CuAu-ordered GaAlN2 (space group P-4m2, no. 115)
functional: r2SCAN
lattice constant a: 3.140 Å
length of lattice vector c: 4.425 Å
theoretical density: 4.745 g/cm³
average nearest-neighbor distance: 1.906 Å
shortest N nearest-neighbour distance: 1.891 Å
d_max from N to its first coordination shell: 1.951 Å

monoclinic SiGeS2Se2 (space group C2/m, no. 12)
functional: rVV10
lattice constant a: 6.059 Å
unit-cell edge length b: 3.487 Å
length of lattice vector c: 12.11 Å
theoretical density: 4.191 g/cm³
average nearest-neighbor distance: 2.481 Å
mean Si–neighbor distance (6 nearest neighbors): 2.398 Å

monoclinic Ta6O (space group C2/m, no. 12), at 20 GPa
functional: r2SCAN
lattice constant a: 4.762 Å
unit-cell edge length b: 9.383 Å
length of lattice vector c: 4.757 Å
theoretical density: 17.31 g/cm³
average nearest-neighbor distance: 2.124 Å
shortest O nearest-neighbour distance: 2.021 Å

Ga4TeS3 (space group P3m1), -1.5% biaxial strain in the (0001) plane
functional: r2SCAN+D3(BJ)
lattice constant a: 3.655 Å
theoretical density: 4.509 g/cm³
average nearest-neighbor distance: 2.384 Å
shortest Ga nearest-neighbour distance: 2.347 Å
d_max from Ga to its first coordination shell: 2.557 Å

monoclinic niobium diphosphide (NbP2) (space group C2/m, no. 12)
functional: r2SCAN
lattice constant a: 8.874 Å
unit-cell edge length b: 3.295 Å
length of lattice vector c: 7.556 Å
theoretical density: 5.326 g/cm³
average nearest-neighbor distance: 2.462 Å
conventional-cell β: 119.1 °
experiment: density 5.392 g/cm³ (X-ray)

orthorhombic In4AlN5 (space group Imm2, no. 44)
functional: r2SCAN
lattice constant a: 3.427 Å
unit-cell edge length b: 17.30 Å
length of lattice vector c: 4.862 Å
theoretical density: 6.406 g/cm³
average nearest-neighbor distance: 2.052 Å
shortest Al nearest-neighbour distance: 1.894 Å

tetragonal Pb5S2Se3 (space group I4/mmm, no. 139), -1.5% biaxial strain in the (001) plane
functional: HSE06
lattice constant a: 4.247 Å
length of lattice vector c: 30.54 Å
theoretical density: 8.062 g/cm³
average nearest-neighbor distance: 2.985 Å
shortest Pb nearest-neighbour distance: 2.959 Å
d_max from Pb to its first coordination shell: 3.123 Å

monoclinic In4Al3P6Sb (space group Cm, no. 8)
functional: HSE06
lattice constant a: 13.55 Å
unit-cell edge length b: 4.109 Å
length of lattice vector c: 12.34 Å
theoretical density: 4.119 g/cm³
average nearest-neighbor distance: 2.442 Å
conventional-cell β: 95.95 °

orthorhombic Sc2InN3 (space group Immm, no. 71), +1% uniaxial strain along [100]
functional: r2SCAN
lattice constant a: 3.270 Å
unit-cell edge length b: 4.552 Å
length of lattice vector c: 9.636 Å
theoretical density: 5.713 g/cm³
average nearest-neighbor distance: 2.248 Å
shortest Sc nearest-neighbour distance: 2.233 Å

NaLa2TaO6 (space group P21/c), +3% uniaxial strain along [100]
functional: r2SCAN
lattice constant a: 5.863 Å
unit-cell edge length b: 5.911 Å
length of lattice vector c: 9.925 Å
theoretical density: 6.840 g/cm³
average nearest-neighbor distance: 2.106 Å
shortest La nearest-neighbour distance: 2.387 Å

Y2AuO2 (space group I4/mmm)
functional: r2SCAN
lattice constant a: 3.866 Å
length of lattice vector c: 11.90 Å
theoretical density: 7.599 g/cm³
average nearest-neighbor distance: 2.442 Å

rhombohedral Sr2AsI (space group R-3m, no. 166), +1.5% uniaxial strain along [1-100]
functional: HSE06
lattice constant a: 4.666 Å
length of lattice vector c: 23.49 Å
theoretical density: 4.278 g/cm³
average nearest-neighbor distance: 3.209 Å
shortest I nearest-neighbour distance: 3.572 Å
d_max from I to its first coordination shell: 3.597 Å

tetragonal C2HgN2 (space group I-42d, no. 122), at 2 GPa
functional: r2SCAN+D3(BJ)
lattice constant a: 9.256 Å
length of lattice vector c: 8.301 Å
theoretical density: 4.719 g/cm³
average nearest-neighbor distance: 1.328 Å
shortest Hg nearest-neighbour distance: 2.024 Å
d_max from Hg to its first coordination shell: 2.024 Å
experiment: C2HgN2 (tetragonal, I-42d) at ambient pressure: a = 9.68, c = 8.9 Å, density 3.996 g/cm³ (298 K)

BaSi2 (space group P6/mmm), -0.5% uniaxial strain along [11-20]
functional: r2SCAN
lattice constant a: 4.125 Å
length of lattice vector c: 5.117 Å
theoretical density: 4.280 g/cm³
average nearest-neighbor distance: 2.746 Å
shortest Si nearest-neighbour distance: 2.376 Å
d_max from Si to its first coordination shell: 2.377 Å
experiment: unstrained BaSi2 (P6/mmm): a = 4.39, c = 4.83 Å (diffraction); unstrained BaSi2 (orthorhombic BaSi2 type, Pnma): density 3.54 g/cm³

CaLa2TiO6 (space group R3)
functional: PBEsol
lattice constant a: 5.783 Å
length of lattice vector c: 13.94 Å
theoretical density: 5.699 g/cm³
average nearest-neighbor distance: 2.071 Å

hexagonal YHBrI (space group P63mc, no. 186), -1% uniaxial strain along [0001]
functional: HSE06+D3
lattice constant a: 3.900 Å
length of lattice vector c: 14.94 Å
theoretical density: 5.008 g/cm³
average nearest-neighbor distance: 2.625 Å
shortest Y nearest-neighbour distance: 2.252 Å
d_max from Y to its first coordination shell: 2.252 Å